## BaMgS2 in R-3m, #166
PW91 results
energy of formation: -1.68 eV per atom

## Ag3Ni3Sn2 in R3m
DFT-PBEsol results
energy of formation: 0.09 eV per atom

## TiSi3O8 in Cmmm, #65
MACE-MPA-0 (machine-learned potential) results
energy of formation: -2.84 eV per atom

## KScSTe in Pmm2
revPBE results
energy of formation: -1.37 eV per atom

## WSeTe, 2D slab
DFT-PBEsol results
energy of formation: -0.24 eV per atom

## B3 ZnO
BLYP results
energy of formation: -1.51 eV per atom
measured: ZnO (zincite, P63mc): formation enthalpy = -348 kJ/mol, or -1.803 eV/atom (298 K)

## Ca3PF3 in Pm-3m, #221
DFT-PBE results
energy of formation: -2.67 eV per atom

## MnHgSSe in R3m, #160
DFT (LDA) results
remark: not the ground state
energy of formation: -0.11 eV per atom

## β-Si3N4
DFT-PBE results
remark: doubtful: it includes the strain energy of another functional's geometry
energy of formation: -1.17 eV per atom
measured: formation enthalpy = -828 kJ/mol (powder, 298.15 K, fluorine combustion calorimetry)

## TaRuN in P4/nmm
PET-OMat-S (machine-learned potential) results
energy of formation: -0.64 eV per atom

## InGaPAs in P3m1, #156
PBE+D3 results
energy of formation: -0.32 eV per atom

## In4NSb3 in P-4m2, #115
WC results
energy of formation: 0.12 eV per atom